crystal; symmetry; case; method; remark; theoretical band gap [eV]; experimental value
NaLiCdO2; C2/m; +2.25% biaxial strain in the (001) plane, other dimensions held; evGW0@r2SCAN; -; 2.65; -
SnPb4S2Te3; Cm, no. 8; -; r2SCAN meta-GGA; -; 0.81; -
α-magnesium antimonide; -; uniaxial strain ∥ [0001]: +1%; PBE0; -; 1.23; unstrained Mg3Sb2 (α, P-3m1): band gap 0.82 eV (298 K)
Ag2HgGeTe4; I-4, no. 82; (001) in-plane biaxial strain of -1.5%; r2SCAN meta-GGA; doubtful: the gap is so narrow that the bands may be crossed or inverted; 0.06; -
MgAl2SnO6; R3, no. 146; (0001) in-plane biaxial strain of +0.5%; r2SCAN meta-GGA; -; 4.06; -
TiNiGe; Pnma, no. 62; uniaxial ε_[010] = +2%, ε⊥ = 0; HSE12s; -; 0.00; -
tungsten digermanide (WGe2); I4/mmm, no. 139; (001) in-plane biaxial strain of -1%; DFT-LDA; -; 0.00; -
AlN; F-43m; -; HSE06 hybrid DFT; -; 4.58; band gap 5.4 eV (zincblende, indirect)
Pb3SnTe4; Cmmm, no. 65; -; GW (G0W0@r2SCAN); -; 0.58; -
AgBi3O6; P2/m, no. 10; -; r2SCAN meta-GGA; -; 0.79; -
MoTe3S8; R-3m; -; r2SCAN+rVV10; -; 0.00; -
lead metastannate (PbSnO3); R-3, no. 148; -; mBJ; -; 4.28; PbSnO3 (Fd-3m): band gap 2.8 eV (powder, UV-vis diffuse reflectance)
ordered HgS0.2Se0.8; R3m, no. 160; -; HSE06 hybrid DFT; -; 0.00; -
ScAgPtZn; F-43m, no. 216; fixed ScRhPtZn cell; HSE06 hybrid DFT; -; 0.00; -
CdZn2S2Se; P3m1; -; HSE06 hybrid DFT; -; 2.30; -
magnesium orthotitanate (Mg2TiO4); C2/m, no. 12; fixed Mg2ZrO4 cell; CAM-B3LYP; -; 7.21; -
TiRuNiAl; F-43m, no. 216; fixed TiFeNiAl cell; DFT-LDA; -; 0.00; -
α-oxygen; -; external pressure of 4.5 GPa; HSE06+D3(BJ); -; 3.97; -
Mg2SO; Cmmm; -; DFT (PBEsol); -; 2.06; -
AgTlSe; Pnma, no. 62; fixed AgTlTe cell; HSE06 hybrid DFT; -; 0.00; -
ordered LiSe0.75S0.25; P3m1, no. 156; -; HSE06 hybrid DFT; -; 1.26; -
wurtzite cadmium oxide; P63mc, no. 186; (10-10) in-plane biaxial strain of +4.5%; DFT-LDA; -; 0.00; CdO (Fm-3m): optical gap 2.29 eV (polycrystal, direct, Burstein-shifted, electron concentration 0.9 to 1.6e20 cm-3, photocurrent quantum yield spectra)
Sr2Mn2OSe2F2; I4/mmm, no. 139; -; HSE06 hybrid DFT; -; 2.75; -
indium niobate (InNbO4); I-4m2, no. 119; -; HSE06 hybrid DFT; -; 3.42; -
ordered Zr0.5Ti1.5PbO2; Amm2, no. 38; -; HSE06 hybrid DFT; -; 0.00; -
anatase TiO2; I41/amd; -; r2SCAN+D3(BJ)-ATM; -; 2.52; band gap 3.2 eV (anatase, bulk value)
ordered Ga0.25Al0.75Sb0.75As0.25; Pmm2, no. 25; -; PBE0-1/3; -; 2.33; -
BaSrZnGe; Amm2; on the lattice of BaSrSnGe; HSE12s; -; 0.00; -
Ga4SnSb2Te; I-42m, no. 121; external pressure of 2 GPa; DFT (PBEsol); -; 0.21; -
Ge4Si3C; Pm; -3.6% biaxial strain in the (100) plane, other dimensions held; DFT (PBEsol); -; 0.00; -
NaYSeTe; R3m, no. 160; -; DFT (PBEsol); -; 1.12; -
ordered In0.6Ga0.4P0.4Sb0.6; R3m, no. 160; uniaxial strain ∥ [0001]: +0.5%; r2SCAN+D4; -; 0.00; -